DFT results

Calculations on Sn2TiSe3Te3 (Cm) with vdW-DF3-opt2 yield a density of states within about 0.2 eV of the Fermi level of 0.357 states/eV per atom. Calculations on La3TaS7 (Cmcm) (+2% biaxial strain in the (001) plane) with r2SCAN yield an energy relative to the unstrained cell of 7.778 meV/atom and a mean in-plane stress, positive in tension of 2.555 GPa. With PBEsol, we obtain for BaCd2 (P6/mmm) a volume of 30.7 Å³ per atom. Calculations on Cu2Rb2S4Ti (P4_2/mcm) (+1% (001) biaxial strain) with r2SCAN yield a theoretical smallest direct gap of 2.139 eV. Calculations on tungsten diphosphide (Cmc2_1) (strained +2.25% in shear between [001] and [100]) with HSE06 yield a theoretical band gap of 0.00 eV. Experimentally, unstrained WP2 (Cmc21) has a band gap of 0 eV (a metal, no gap). Calculations on Ag4SrZn (P-6m2) with HISS yield an elastic constant C44 of 23.26 GPa, a Poisson's ratio (Hill average) of 0.308, a longitudinal speed of sound in a polycrystal of 3.557 km/s, a transverse speed of sound in a polycrystal of 1.875 km/s and an elastic Debye temperature of 223.3 K. With PBEsol, we obtain for CrNi3Pt4 (I4/mmm) ([001] axis strained uniaxially by -2.4%) an energy relative to the unstrained cell of 4.750 meV/atom and a uniaxial stress, positive in tension of -4.601 GPa. With AM05, we obtain for Cs2TlAlCl6 (Fm-3m) (+1.5% biaxial strain in the (111) plane) a theoretical smallest direct gap of 4.052 eV. Calculations on AgCo8Ni (P3m1) (+2% (11-20) biaxial strain) with PBEsol yield a density of states within about 0.2 eV of the Fermi level of 0.832 states/eV per atom, a spin polarisation near the Fermi level of -62.30 %, a largest spin moment on one atom of 1.686 μB, an energy relative to the unstrained cell of 9.713 meV/atom and a mean in-plane stress, positive in tension of 7.055 GPa. Calculations on F2HK (R-3m) with PBEsol yield a volume of 17.0 Å³ per atom. As measured, F2HK (I4/mcm) has a volume of 13.68 Å³/atom (diffraction). With optB88-vdW, we obtain for In3Rh (P4_2/mnm) a density of states within about 0.4 eV of the Fermi level of 0.355 states/eV per atom. Calculations on Rb2SeI6 (Fm-3m) with TASK yield a theoretical smallest direct gap of 1.865 eV. Calculations on H6NiPb (R-3m) with HSE06 yield a theoretical smallest direct gap of 3.231 eV. With LDA, we obtain for K2Se5 (C2/m) a formation energy of -0.67 eV per atom. Calculations on HgPbSe2 (C2/m) with MACE-MPA-0 (machine-learned potential) yield a volume of 27.1 Å³ per atom. With PBEsol, we obtain for CdMg2S4Zn (Cm) (Cm ordering) (remark: doubtful: it relaxed to a cell whose proportions differ from the given one's by over 8%) a formation energy of -1.07 eV per atom. With PBEsol0, we obtain for CdSnP2 (P-4m2) a theoretical band gap of 1.22 eV. When CdSnP2 (chalcopyrite, I-42d) is measured, the band gap is 1.16 eV. With r2SCAN, we obtain for Al5Pt (P-3m1) a density of 5.830 g/cm³, a mean distance to the nearest neighbour of 2.708 Å, a lattice constant a of 2.881 Å, a lattice constant c of 13.07 Å and a mean distance from the Pt site to its 6 nearest neighbours of 2.611 Å. Calculations on Y2PdMn3Sn4 (P-4m2) (on the lattice of Y2PdMn3Ga4) with HSE06 yield a theoretical band gap of 0.00 eV. With HSEsol+SOC, we obtain for ZrTlAl2 (P4/mmm) a bulk modulus of 100 GPa. With PBEsol, we obtain for CdGa2MgNi4 (Cmmm) (remark: doubtful: it relaxed to a cell whose proportions differ from the given one's by over 8%) a volume of 12.8 Å³ per atom. With r2SCAN+rVV10, we obtain for Se4Sn2Te2W (P3m1) a density of states within about 0.2 eV of the Fermi level of 0.218 states/eV per atom. With optB88-vdW, we obtain for As4CaLi2Zr (P4mm) (+1.5% (110) biaxial strain) a volume of 20.0 Å³ per atom. Calculations on S5SeV2Zr (Cm) with LDA yield a magnetic moment of 0.20 μB per atom.